First-principles data

c-BAs, +3% strain along the [001] axis, no transverse cell relaxation
functional: DFT-PBEsol
softest optical mode frequency at q = 0 (negative if unstable): 668.7 cm⁻¹

Si-III, +1% isotropic strain within the (110) plane
functional: DFT-PBEsol
remark: metallic, and in good metals electrons carry most of the heat; the lattice part leaves out scattering by electrons, so may be too high
softest optical mode frequency at q = 0 (negative if unstable): 150.8 cm⁻¹
Tr(κ_L)/3 at 300 K: 16.25 W/m-K
isotopically pure lattice thermal conductivity κ_pure at 300 K, averaged over x, y and z: 16.56 W/m-K
observed: unstrained Si (Ia-3): thermal conductivity = 20 W/(m K) (polycrystal, 300 K, measured total)

CsPdCl3 (space group No. 12), cell parameters taken from CsPdBr3
functional: SevenNet-0 (machine-learned potential)
remark: doubtful: it relaxed to a cell whose proportions differ from the given one's by over 8%
softest optical mode frequency at q = 0 (negative if unstable): -35.88 cm⁻¹

chalcopyrite CdGeAs2, under +2.4% shear between [001] and [110]
functional: PET-OMAD-S (machine-learned potential)
softest optical mode frequency at q = 0 (negative if unstable): 39.68 cm⁻¹